First-principles data

Ge3SnSi2N8 (#6) by GLLB-SC → calculated band gap 3.74 eV
PdP2 (#15) by hybrid DFT (HSE06) → calculated band gap 0.91 eV; vs experiment: band gap 0.65 eV
TiZrS2 (#99) by DFT (PBEsol) → calculated band gap 0.00 eV
NiClBr (#160), nanosheet, 1 monolayer by PBE+D2 → calculated band gap 0.82 eV
AlGa3In4N8 (#6) by hybrid DFT (HSE06) → calculated band gap 1.47 eV
4H-Ge (#194), (0001) surface, 19.7 Å film with H-terminated surfaces by DFT (PBE) (remark: doubtful: the gap is so narrow that the bands may be crossed or inverted) → calculated band gap 0.12 eV
orthorhombic tridymite (SiO2) (C2221), (110) surface, 4.4 Å film by DFT (LDA) → calculated band gap 5.59 eV; vs experiment: bulk SiO2 (P3121): band gap 8.6 eV (XPS valence edge plus core-level electron energy loss onset)
r-BN, nanosheet, N = 2 layers by hybrid DFT (HSE06) → calculated band gap 5.71 eV; vs experiment: BN (R3m): optical gap 6.15 eV (film, 1 layer, 4 K, deep-UV reflectance contrast)
3R-MoTe2, nanosheet, N = 3 layers by DFT (r2SCAN) → calculated band gap 0.97 eV; vs experiment: MoTe2 (2H, P63/mmc): optical gap 0.96 eV (few layers, film, 3 layers, 8 K, FTIR transmittance)
Mg2STe (#8) by hybrid DFT (HSE06) → calculated band gap 2.74 eV
Na (#166) by PW91 → calculated band gap 0.00 eV; vs experiment: Na (phase not stated): band gap 0 eV (a metal, no gap)
Si7Ge (#215) by hybrid DFT (HSE06) → calculated band gap 0.97 eV
In2ZnTe4 (#121) by HSE06@PBE → calculated band gap 1.30 eV; vs experiment: In2ZnTe4 (phase not stated): band gap 1.35 eV (300 K, indirect, unpolarized reflection)
SrBaO2 (#166), (11-20) surface, 3.8 Å slab by HSE06@PBE → calculated band gap 3.23 eV
LaSi2NbO8 (#119), (100) surface, 10.3 Å slab by HSEsol → calculated band gap 3.91 eV
La2SSe2 (#187), (11-20) surface, 9.3 Å slab by DFT (PBE) → calculated band gap 1.26 eV